First-principles data

compound	space group	system	functional	remark	result	lab value
Y3Au2Ag3	P-62m	-	DFT (LDA)	-	DOS near EF (about ±0.2 eV) 0.616 states/eV per atom	-
MnGe2SSe2	Imm2	-	DFT (r2SCAN)	-	formation energy per atom -0.40 eV per atom	-
Na2HgSnCl6	R3	-	PET-OMat-S (machine-learned potential)	-	average volume per atom 27.7 Å³ per atom	-
Co4Cu3	I4/mmm	-	DFT (r2SCAN)	-	magnetization M 1.00 Bohr magnetons per atom	-
PbZn3Se4	R3m	-	PET-OMAD-S (machine-learned potential)	without LO-TO splitting	highest Γ-point phonon frequency 221 1/cm	-
TaMoCo5Ni	P4/mmm	-	DFT-PBEsol	-	DOS near EF (about ±0.2 eV) 0.814 states/eV per atom; degree of spin polarisation around EF -3.12 %; maximum site-projected spin moment 0.235 μB	-
Rb2CoF6	Fm-3m	-	r2SCAN+rVV10	-	average volume per atom 16.3 Å³ per atom	volume 16.82 Å³/atom (diffraction)
GeO2	C2/m	-0.5% uniaxial strain along [001]	DFT (r2SCAN)	-	CBM effective mass 0.53 mₑ	-